When ordered ZnSn₀.₂₅Ge₀.₂₅Si₀.₅N₂ (space group P1, triclinic) is calculated with HSE06@PBE, the calculated E_gap is 3.3 eV.

We ran PBE on MoNbNi₆ (space group P6̄m2, hexagonal) and found that its heat of formation is -0.2 eV/atom.

When AlAs₃Lu₂ (space group P6̄m2, hexagonal) is calculated with PBEsol, the V/N is 21 Å3/atom.

When Al₄O₇Sr (space group C2/c, monoclinic) (-3.6% [100] uniaxial strain) is calculated with CHGNet 0.3.0 (machine-learned potential), the V/N is 13 Å3/atom. In the lab, unstrained Al4O7Sr (C2/c) shows a volume of 13.03 Å³/atom (diffraction).